Calculated properties

BaSe3V in P6_3/mmc, hexagonal, ferromagnetic order by GGA-PBEsol => volume 23.9 Å3/atom; vs experiment: BaSe3V (P63/mmc): volume 24.87 Å³/atom (diffraction)
Ba2S6VZr in P-3m1, trigonal, (11-20)-plane biaxial strain: +1.5% by GGA-PBE => lattice strain perpendicular to the (11-20) planes -0.825 %